DFT results

GLLB-SC gives CdGaInSe₄ in I4̄ (biaxially strained by -4.5% in the (110) plane) an electron effective mass of 0.14 m₀.
LDA predicts that ordered Zr₀.₅Ti₀.₅N in P3m1 has a ΔH_f of -2.14 eV atom⁻¹.
PBE gives ordered Ge₀.₅Si₀.₅O₂ in Cm (Cm configuration, 25% heteroatomic pairs) a ΔH_f of -2.11 eV atom⁻¹.
HSE06@PBE gives CsTlPtCl3Br3 in R3m a calculated energy gap of 2.72 eV.
HSE06@PBE gives ordered Cd₀.₅Zn₀.₅Te in Cm (+3% biaxial strain parallel to (001), zero out-of-plane strain) a calculated direct band gap of 1.370 eV.
PBE gives FePb2TaO6 in Fm-3m (remark: not the ground state) a ΔH_f of -1.75 eV atom⁻¹.
TPSS gives ordered Li₃OCl₀.₅Br₀.₅ in P4/mmm (biaxially strained by -2% in the (001) plane) an electron effective mass of 0.43 m₀.
PBEsol predicts that BeCdSeTe in R3m has a mean atomic volume of 20.3 Å^3/atom.
SevenNet-l3i5 (machine-learned potential) gives AlIn₂O₆Sc in P4/mmm a mean atomic volume of 11.9 Å^3/atom.
PBE predicts that Ba₃O₅Ti in I4/mcm (pressurized to 8 GPa) (remark: doubtful) has a hole eff. mass (directional harmonic avg.) of 1.186 m₀.
PBEsol gives β′-ZnAg in Pm-3m a bulk modulus B_0 of 116 GPa.
In the lab, unstrained MgO (rock salt, Fm-3m) shows a band gap of 7.83 eV. LDA predicts that h-magnesium oxide (+1.5% strain applied along the [0001] axis) has a calculated energy gap of 3.43 eV.
When unstrained AlN (P63mc) is measured, the electronic permittivity is 4.6. PBE gives aluminum nitride (-0.8% strain applied along the [112̄0] axis) an average high-frequency dielectric constant of 4.517.
r²SCAN+D3(BJ) gives Se₄SnZr in C2/m (+2% strain applied along the [001] axis) a cell length a of 13.90 angstrom, a unit-cell parameter b of 3.780 angstrom, a cell parameter along the c axis of 6.822 angstrom, a density of 5.530 g/cc, an average nearest-neighbor distance of 2.690 angstrom and a min. Se–1NN distance of 2.684 angstrom.
PBEsol predicts that BrO₃Rb in R3m (remark: without LO-TO splitting) has an ω_max(Γ) of 773 cm⁻¹.
Experiment gives unstrained AsMnNa (tetragonal Cu2Sb-type, P4/nmm) an ordered moment of 4 μB (powder, for Mn, neutron diffraction). PBEsol predicts that AsMnNa in P4/nmm (+4.5% shear, axes [110] and [001]) has a highest spin magnetic moment among all atomic sites of 3.512 Bohr magnetons.
PBEsol predicts that C14 Ni₃SiW₂ (-1.5% strain applied along the [0001] axis) has a calculated energy gap of 0.00 eV.
PBE predicts that In2ZrN2S2 in P-6m2 has a mean atomic volume of 18.2 Å^3/atom.
PBE0 gives MoO₉W₂ in Cmmm (+3% strain applied along the [001] axis) a calculated energy gap of 1.88 eV.
PBE gives CuLiNa₆S₄ in C2/m an electron effective mass of 0.34 m₀.
SevenNet-0 (machine-learned potential) predicts that BPt₃ in Pnma has a mean atomic volume of 13.7 Å^3/atom.
PET-OMat-S (machine-learned potential) gives CoNiO₂ in P2/m (biaxially strained by +0.8% in the (100) plane) a mean atomic volume of 9.7 Å^3/atom.
When GdScO3 (orthorhombic perovskite, Pnma) is measured, a = 5.745, b = 7.931, c = 5.481 Å (Pnma setting, powder X-ray diffraction, on the paper's own axes). When unstrained GdScO3 (perovskite, Pnma) is measured, the density is 6.638 g/cm³ (from unit-cell volume). PBE gives gadolinium scandate in Pnma (biaxially strained by -1% in the (001) plane) a cell length a of 5.726 angstrom, a unit-cell parameter b of 7.945 angstrom, a cell parameter along the c axis of 5.561 angstrom, a density of 6.570 g/cc, an average nearest-neighbor distance of 2.138 angstrom and a min. Sc–1NN distance of 2.098 angstrom.
PBE+D3(BJ) gives ordered MgS₀.₅Te₀.₅ in P3m1 a mean atomic volume of 27.1 Å^3/atom.